First-principles data

* InAl3Se4 (P63mc), on the lattice of InAl3Te4: MS2 calculated Eg 0.95 eV
* Ni2Cu3Al3 (P-62m): SCAN+rVV10 calculated Eg 0.00 eV
* I4 K1 Na1 Tl2 (P2/m): evGW@r²SCAN calculated Eg 4.84 eV
* In1 N2 Y1 (I41/amd), in the ScInN2 lattice: HSE06 calculated Eg 2.81 eV
* Cu1 Ga1 Ir1 Ti1 (F-43m): r2SCAN calculated Eg 0.00 eV
* CuAlSe2 (copper aluminum diselenide) (P42/m): vdW-DF2 calculated Eg 2.27 eV; vs measured: CuAlSe2 (I-42d): band gap = 2.67 eV (direct)
* Ag2 Cd1 S4 Sn1 (Pm): AM05 calculated Eg 0.00 eV
* Mg2TiO4 (magnesium orthotitanate) (P-3m1): HSE06 calculated Eg 6.05 eV
* Al1 As5 Ga2 In2 (Imm2): LDA calculated Eg 0.00 eV
* Na2La4Ta2S11O (P1), at 3 GPa: HSE06 calculated Eg 2.16 eV
* Cd2 Hg1 Se1 Te2 (Cm), strained +1.12% in shear between [001] and [010]: LAK calculated Eg 0.59 eV
* Al1 Ga1 In2 Se6 (P1): DD-PBE0 calculated Eg 1.89 eV
* Cu2CdTiS4 (I-42m): MS0 calculated Eg 0.90 eV
* Ag1 Au5 Pt2 (I4/mmm), ε_[110] = -2%, uniaxial: r2SCAN calculated Eg 0.00 eV
* CsCl-type CoSi (Pm-3m), -0.75% biaxial strain in the (001) plane: PBEsol+DMFT calculated Eg 0.00 eV
* m-hafnium oxide: r²SCAN+D3(BJ) calculated Eg 4.59 eV; vs measured: band gap = 5.8 eV (monoclinic)
* Au1 C2 Na1 (P-6m2): DD-RSH-CAM calculated Eg 3.97 eV
* AgCuIn2Se4 (I-4), +1.5% shear strain between [001] and [100]: HISS calculated Eg 1.33 eV; vs measured: AgCuIn2Se4 (alloy, I-42d): band gap = 1.09 eV (film, 300 K, optical transmission)
* Ti8NbVCo2 (I4/mmm), +3% biaxial strain in the (001) plane: HSEsol+SOC calculated Eg 0.00 eV
* C1 Cr1 N1 Zr1 (R3m): r2SCAN (remark: not the ground state) calculated Eg 0.00 eV
* Ru1 Ta1 V2 (F-43m): HSE06 calculated Eg 0.00 eV
* Mg2Sc3TiC2Sn2 (Fmmm): PBEsol calculated Eg 0.00 eV
* ordered Cs0.5Li0.5I (P4/nmm): MS0 calculated Eg 4.35 eV
* Ag1 Ca1 Sb1 Sr1 (F-43m): GW (G0W0 from r²SCAN) calculated Eg 0.22 eV